Simulation summary

ScTaB$_2$ (Pmn2$_1$), (1 0 0) surface, thickness t = 7.8 Å
functional: DFT (PBEsol)
density of states within about 0.2 eV of the Fermi level: 0.434 states/eV per atom

Mg$_5$ZnO$_6$ (Cmmm)
functional: r2SCAN meta-GGA
lattice constant a: 4.210 Å
lattice constant b: 12.63 Å
lattice constant c: 4.209 Å

Nb$_2$W$_2$S$_5$Te$_3$ (Cm)
functional: PET-OMat-S (machine-learned potential)
remark: doubtful: it includes the strain energy of another functional's geometry
formation energy: -0.66 eV/atom

cubic gallium nitride, (1 1 0) surface, thickness t = 11.3 Å
functional: r2SCAN meta-GGA
calculated band gap: 1.93 eV
experimental value: bulk GaN (zincblende, F-43m): band gap 3.3 eV (0 K)

TiWAl (Fmm2), (0 0 1) surface, thickness t = 7.0 Å
functional: WC
density of states within about 0.2 eV of the Fermi level: 1.364 states/eV per atom

Zr$_3$TiRe$_8$ (P3m1)
functional: DFT (PBEsol)
volume: 16.8 Å³/atom

YZnAsO (P4/nmm), (100) surface, 7.9 Å film
functional: DFT (PBE)
calculated smallest direct gap: 0.945 eV
experimental value: bulk YZnAsO (P4/nmm): band gap 1.9 eV (optical)

NiCu5 (C2/m), (010) surface, 11.3 Å film
functional: DFT (PBEsol)
density of states within about 0.2 eV of the Fermi level: 0.414 states/eV per atom